Calculated properties

- SnPbS$_{2}$ (P4/mmm): PET-OMat-S (machine-learned potential) E$_{f}$ -0.48 eV per atom
- Ru$_{2}$IrNiSi$_{8}$ (P2/m): DFT-r2SCAN E$_{f}$ -0.36 eV per atom
- NiAs-type PtSb (P6$_{3}$/mmc): AM05 (remark: doubtful: it includes the strain energy of another functional's geometry) E$_{f}$ -0.38 eV per atom [measured: formation enthalpy = -105 kJ/mol (298.15 K, direct synthesis calorimetry)]
- Ag$_{4}$SO (P$\bar{4}$3m): BLYP E$_{f}$ -0.19 eV per atom
- ordered Sn$_{0.5}$Ge$_{0.5}$Bi$_{2}$Se$_{4}$ (Cm): r2SCAN+D3(BJ) E$_{f}$ -0.38 eV per atom
- MoVS$_{3}$Te (Pm), nanosheet, 1 layer: PBE+D3(BJ) E$_{f}$ -0.68 eV per atom
- MgScPtSi (P63mc): DFT-PBEsol E$_{f}$ -0.77 eV per atom
- ordered In$_{0.6}$Ga$_{0.4}$P$_{0.6}$As$_{0.4}$ (R3m): MACE-MPA-0 (machine-learned potential) E$_{f}$ -0.26 eV per atom